| Formula | Space group | Case | Functional | Remark | Result | observed |
|---|---|---|---|---|---|---|
| GeS₂ | P6₂22 | - | HSE03 | - | computed smallest direct gap 1.788 eV | - |
| In₂PCl | P6̄m2 | - | DFT (LDA) | - | volume 31.8 Å³/atom | - |
| NaH | Fm3̄m | - | DFT-PBEsol | - | mean electronic relative permittivity 3.245; long-wavelength refractive index (mean over directions) 1.801; birefringence (extraordinary less ordinary index) 0.000 | refractive index = 1.47 (B1, at 589 nm) |
| NiCo₂RuSi₈ | C2/m | - | DFT-r2SCAN | - | density of states within about 0.4 eV of the Fermi level 0.333 states/eV per atom | - |
| ordered Sc₀.₇₅In₀.₂₅N | C2/m | - | HSEsol | - | computed smallest direct gap 2.385 eV | - |
| Ni₃Fe₅ | Cmmm | +2.4% equibiaxial strain in (100), other strain components zero | DFT (LDA) | doubtful | net magnetic moment 1.10 μB/atom | unstrained Fe0.625Ni0.375 (alloy): saturation moment per atom = 1.914 μB (2 K, mean moment, mainly fcc) |
| AlGa₂N₃ | P3m1 | uniaxially strained by +1.6% along [0001] | PBE0@PBE | - | computed smallest direct gap 4.147 eV | AlGa2N3 (alloy, P63mc): band gap = 4.09 eV (film, photoluminescence peak) |
| Cr3Fe3Ir2 | P-6m2 | - | DFT-PBEsol | doubtful: it includes the strain energy of another functional's geometry | formation energy -0.09 eV/atom | - |
| Cd₂RbAsSe | I4̄m2 | - | DFT-r2SCAN | - | lattice constant a 4.721 Å; lattice constant c 15.16 Å; density 4.563 g/cm³; mean distance to the nearest neighbour 2.755 Å | - |
| cinnabar-type CdTe | P3₁21 | (0001) biaxial strain, ε = +0.75% | DFT-PBE | - | lattice constant a 4.634 Å; lattice constant c 10.38 Å; density 6.196 g/cm³; mean distance to the nearest neighbour 2.888 Å; shortest distance from Te to its first shell of neighbours 2.888 Å; longest distance from Te to its first shell of neighbours 2.894 Å | unstrained CdTe (F-43m): density = 5.849 g/cm³ |
| Mn₂PBr | P3m1 | - | rVV10 | - | lattice constant a 3.929 Å; lattice constant c 6.691 Å; density 4.098 g/cm³; mean distance to the nearest neighbour 2.381 Å | - |
| SnPtS4 | P2/m | -2% biaxial strain in the (001) plane | PBE+D3(BJ) | - | lattice constant a 5.194 Å; lattice constant b 3.556 Å; lattice constant c 6.308 Å; density 6.302 g/cm³; mean distance to the nearest neighbour 2.423 Å; shortest distance from S to its first shell of neighbours 2.390 Å | - |
| GeSc₂TiO₆ | R3 | - | HSEsol | - | computed band gap 2.68 eV | - |
| ZnSiAsSb | R3m | (0001) biaxial strain, ε = +1% | DFT-PBE | - | lattice constant a 4.213 Å; lattice constant c 20.30 Å; density 4.631 g/cm³; mean distance to the nearest neighbour 2.532 Å; shortest distance from As to its first shell of neighbours 2.503 Å; longest distance from As to its first shell of neighbours 2.581 Å | - |
| MgSrOTe | Cmcm | - | DFT-PBE | - | density 4.521 g/cm³; mean distance to the nearest neighbour 2.408 Å; lattice constant a 4.378 Å; lattice constant b 13.77 Å; lattice constant c 6.228 Å; mean distance from the Mg site to its 2 nearest neighbours 1.934 Å | - |
| CdS | P6₃mc | - | DFT-PBE | - | volume 26.0 Å³/atom | CdS (F-43m): volume = 24.81 Å³/atom (diffraction) |
| AlYN₂ | P4/mmm | - | DFT-PBEsol | - | bulk modulus 186 GPa | - |
| ordered In₀.₅Ga₀.₅P | Fdd2 | - | PET-OMAD-S+D3(BJ) (machine-learned potential) | - | energy relative to the Pmn21 order -7.140 meV/atom | - |
| GaCoLi₂F₇ | Imma | - | PBE+U | - | lattice constant a 7.333 Å; lattice constant b 10.34 Å; lattice constant c 6.999 Å | - |
| Sc₂YLaO₆ | R32 | at 4 GPa | rSCAN | - | computed smallest direct gap 4.533 eV | - |
| Ag₃SbO₃ | I4̄3m | - | DFT-r2SCAN | doubtful: it includes the strain energy of another functional's geometry | formation energy -0.57 eV/atom | - |
| ordered Mg₀.₅Zn₀.₅O | P3m1 | (0001) biaxial strain, ε = +1.2% | GW (G0W0@PBE) | - | computed smallest direct gap 3.324 eV | Mg0.5Zn0.5O (alloy, P63mc): band gap = 4.5 eV (film) |
| HfTiGe2O8 | Immm | - | DFT-r2SCAN | - | hole mass (harmonic mean over directions) 1.749 m_e | - |
| Al₃Ga₃P₂As₄ | P3m1 | applied [11̄00]–[0001] shear of +3.38% | HSE06@PBE | - | computed band gap 1.72 eV | - |